First-principles data

Measurements on BiOBr (P4/nmm) find a band gap of 2.64 eV (matlockite, indirect).
Q: What does PBE0 give for tetragonal BiOBr (P4/nmm, No. 129)?
A: The calculated electronic band gap is 3.96 eV.

Experimentally, KTiO(AsO4) (Pna21) has an optical gap of 3.15 eV (along c, polarized transmission).
Q: What does DFT-PBEsol give for KTiO(AsO4) (Pna21)?
A: The calculated electronic band gap is 3.21 eV.

Q: What does hybrid DFT (HSE06) give for BaNd2ZnO5 (I4/mcm, No. 140) (remark: 4f levels left out)?
A: The calculated electronic band gap is 4.54 eV.

Task: estimate the HSE06+D3 result for smithsonite (ZnCO3) (R-3c).
Answer: calculated electronic band gap 5.87 eV

Experimentally, KBr (Fm-3m) has a band gap of 7.4 eV.
Q: What does an optimally tuned hybrid with spin-orbit coupling give for rock-salt KBr (Fm-3m) (on the r2SCAN+rVV10 structure)?
A: The calculated electronic band gap is 7.84 eV.

In the lab, Na2Ta4O11 (R-3c) shows a band gap of 4.3 eV (powder).
Q: What does HISS give for Na2Ta4O11 (R-3c, No. 167) (single point on the r2SCAN geometry)?
A: The calculated electronic band gap is 5.84 eV.

When ThOS (P4/nmm) is measured, the band gap is 2.22 eV (single crystal, single-crystal optical absorption).
Task: estimate the hybrid DFT (HSE06) result for ThOS (P4/nmm, No. 129).
Answer: calculated electronic band gap 2.01 eV

Task: estimate the vdW-DF2 result for YCl3 (C2/m, No. 12).
Answer: calculated electronic band gap 4.42 eV

Experimentally, KH3Se2O6 (Pbcn) has an optical gap of 4.9 eV (single crystal, 298 K, approximate value, optical absorption edge).
Task: estimate the DFT-PBEsol result for KH3Se2O6 (Pbcn).
Answer: calculated electronic band gap 4.55 eV

Task: estimate the r2SCAN0 result for BaLa2In2S7 (Pbam, No. 55) (single point on the r2SCAN geometry).
Answer: calculated electronic band gap 3.17 eV

Measurements on Al0.5In0.5P (alloy, F-43m) find a smallest direct gap of 2.61 eV (film, 6e+17 carriers per cm³, p-type cladding layer in laser structure, photoreflectance).
Task: estimate the G0W0 from r2SCAN result for InAlP2 (I-42d, No. 122) (single point on the r2SCAN geometry).
Answer: calculated electronic band gap 2.57 eV

Task: estimate the vdW-DF3-opt2 result for Tl2CeP2S7 (P2_1/c, No. 14).
Answer: calculated electronic band gap 0.17 eV

Experimentally, YVO4 (I41/amd) has a band gap of 3.7 eV (phosphor host, Eu activated).
Q: What does PBE0 give for YVO4 (I41/amd) (on the r2SCAN structure)?
A: The calculated electronic band gap is 5.26 eV.

When WSe2 (P63/mmc) is measured, the band gap is 1.35 eV (295 K, optical absorption and photoresponse).
Q: What does r2SCAN0 give for 2H-WSe2?
A: The calculated electronic band gap is 2.52 eV.

In the lab, TlGaTe2 (I4/mcm) shows a band gap of 1.2 eV (indirect).
Q: What does r2SCAN, corrected for spin-orbit coupling give for TlGaTe2 (I4/mcm, No. 140)?
A: The calculated electronic band gap is 0.68 eV.

In experiments on Li2B4O7 (I41cd), the optical gap is 7.3 eV (absorption edge).
Q: What does r2SCAN0 give for Li2B4O7 (I4_1cd, No. 110)?
A: The calculated electronic band gap is 8.92 eV.